Calculated properties

As measured, ZrO2 (P21/c) has a volume of 11.74 Å³/atom (diffraction). With SevenNet-0 (machine-learned potential), we obtain for anatase-type ZrO2 a volume of 15 Å³ per atom.

Calculations on FeSe in P4/nmm (+3% uniaxial strain along [110], other dimensions held) with rev-vdW-DF2 (remark: doubtful) yield a density of states within about 0.2 eV of the Fermi level of 0.724 states/eV per atom, a mean Fermi velocity of 2.452 10⁵ m/s, an energy relative to the unstrained cell of 7.294 meV/atom and a uniaxial stress, positive in tension of 4.224 GPa.

With DFT-r2SCAN, we obtain for an isolated sheet of MoSeTe (remark: doubtful) an ionization energy of 5.7 eV.

With DFT-PBEsol, we obtain for Ga8P3NAs4 in R3m, rhombohedral (+1.5% isotropic strain within the (0001) plane) an energy relative to the unstrained cell of 4.913 meV/atom and a mean in-plane stress, positive in tension of 2.541 GPa.

Calculations on WMoRu6 in P-6m2 (+3% biaxial strain in the (0001) plane, other dimensions held) with r2SCAN+SOC yield a density of states within about 0.2 eV of the Fermi level of 1.047 states/eV per atom.

Calculations on MnCuAsBr in P3m1, trigonal (pressure: 4 GPa) with DFT-PBEsol yield a density of states within about 0.2 eV of the Fermi level of 0.447 states/eV per atom, a mean Fermi velocity of 3.394 10⁵ m/s, a spin polarisation near the Fermi level of 9.13 % and a largest spin moment on one atom of 3.483 μB.

With DFT (LDA), we obtain for Pd5CoSi2Ge in Amm2, orthorhombic (remark: doubtful: it includes the strain energy of another functional's geometry) a formation energy of -0.6 eV per atom.

With DFT-PBEsol, we obtain for InSbO2 in R-3m, rhombohedral (remark: doubtful) a density of states within about 0.2 eV of the Fermi level of 0.084 states/eV per atom.

Calculations on In3AlB2P6 in Cm (at 2.5 GPa) with DFT-r2SCAN yield a volume of 19 Å³ per atom.

With DFT-PBE, we obtain for ScHf2TaO8 in I-4, tetragonal (+1% isotropic strain within the (001) plane) an electron effective mass of 1.75 electron masses.

With DFT-PBEsol, we obtain for CsErSe4 in P4/nbm, tetragonal (ε_[001] = +1.6%, uniaxial) (remark: not the ground state) a volume of 28 Å³ per atom.

Calculations on an isolated sheet of Sn2SO (both in-plane lattice constants changed by -1%) with DFT-PBEsol yield an energy relative to the unstrained cell of 1.287 meV/atom and a mean in-plane stress, positive in tension of -0.426 N/m.

Calculations on In2AlPAs2 in P3m1, trigonal with DFT-HSE06 yield a calculated band gap of 1.2 eV.

Calculations on Mn2GaAl in Pmmm, orthorhombic (NSP calculation) with RPBE yield a density of states within about 0.4 eV of the Fermi level of 1.846 states/eV per atom and an energy relative to the ferromagnetic start of 563.0 meV per Mn atom.

Calculations on ScSbSe3 in R3m (at 8 GPa) with PET-MAD-S 1.6 (machine-learned potential) yield a volume of 22 Å³ per atom.

Calculations on Pb2ZrTiO6 in I4mm with DFT-HSE06 yield a calculated band gap of 3.4 eV.

Calculations on SnF2Br2 in Cmmm, orthorhombic (lattice fixed to that of TiF2Br2) with DFT (LDA) yield a calculated band gap of 0.9 eV.

With DFT (LDA), we obtain for an isolated sheet of HfSn2SSe5 (both in-plane lattice constants changed by -1.5%) a calculated smallest direct gap of 0.857 eV.

With SCAN, we obtain for NbW3S8 in P-6m2 (remark: doubtful: it includes the strain energy of another functional's geometry) a formation energy of -0.9 eV per atom.

When Na2CdPb (F-43m) is measured, the volume is 25.22 Å³/atom (diffraction). With revPBE, we obtain for Na2CdPb in F-43m, cubic a volume of 27 Å³ per atom.

With DFT-PBE, we obtain for an isolated sheet of WTaTe4 (both in-plane lattice constants changed by -0.75%) (remark: doubtful) an energy relative to the unstrained cell of 1.710 meV/atom.

Experimentally, unstrained TiO2 (anatase, I41/amd) has a smallest direct gap of 3.5 eV. Calculations on TiO2 in Fm-3m (on the lattice of ZrO2) with rSCAN yield a calculated smallest direct gap of 1.722 eV.

In the lab, HfO2 (monoclinic, P21/c) shows a smallest direct gap of 5.61 eV (powder, 300 K, diffuse reflectance). With HSE06@PBE, we obtain for anatase HfO2 a calculated smallest direct gap of 6.559 eV.

With DFT-r2SCAN, we obtain for TiHf2NbO8 in Cmm2 (remark: doubtful) a density of states within about 0.4 eV of the Fermi level of 0.257 states/eV per atom and a spin polarisation near the Fermi level of 84.21 %.

With DFT-r2SCAN, we obtain for CrNbO4 in Cmcm, orthorhombic (remark: not the ground state) a magnetic moment of 0.5 μB per atom.

With DFT-PBEsol, we obtain for SrTaNb2O6 in Amm2, orthorhombic (-1% isotropic strain within the (100) plane) a density of states within about 0.2 eV of the Fermi level of 0.391 states/eV per atom.

With MACE-MPA-0 (machine-learned potential), we obtain for zinc-blende GaAs in F-43m (+3% uniaxial strain along [110]) a lowest optical phonon at the zone centre (negative if imaginary) of 239.8 cm⁻¹.

With DFT-PBEsol, we obtain for an isolated sheet of In4TeSeS2 (remark: doubtful) an ionization energy of 5.8 eV.

With PBE0, we obtain for Ag2ClI in P3m1, trigonal a calculated smallest direct gap of 2.434 eV.

Calculations on CaSrFeBiO6 in F-43m, cubic (pressure: 4 GPa) with DFT-HSE06 yield a calculated band gap of 0.0 eV.

Calculations on Si2GeSn in P-4m2, tetragonal with DFT-r2SCAN yield a volume of 24 Å³ per atom.

With vdW-DF-cx, we obtain for Sr2ScBiO6 in C2/c a calculated smallest direct gap of 1.850 eV.